First-principles data

Calculations on ScIn2(BO3)3 in C2/c with r2SCAN yield a magnetic moment of 0.00 Bohr magnetons per atom.
With r2SCAN, we obtain for As1 Ca1 Ga1 Li1 S1 in R3̄m a shear modulus of 42 GPa and a Young modulus of 100 GPa.
With r2SCAN+rVV10, we obtain for Ir1 Rb1 Se2 in R3̄m a density of 7.62 g/cm^3, an energy above the convex hull of competing phases of -6 meV atom⁻¹ and an E_coh of 4.17 eV/atom.
With r2SCAN+rVV10, we obtain for As6 Ba1 La7 S2 in Pmmm a shear modulus of 42 GPa and a Young modulus of 104 GPa.
With r2SCAN, we obtain for the (013) Cd1 Mn1 Pt1 surface in Imm2 a surface energy per unit area of 1.23 J/m².
Calculations on CuScTe2 in P3m1 with r2SCAN+rVV10 yield a ΔEf of -0.89 eV/atom.
Calculations on Ba1 S4 Sc3 in R3̄m with r2SCAN yield a magnetic moment of 0.00 Bohr magnetons per atom.
Calculations on CdZn3O4 in Pmn21 with HSE06 yield a calculated band gap of 1.99 eV. In the lab, CdZn3O4 (alloy, P63mc) shows a band gap of 2.46 eV (film, near-band-edge luminescence).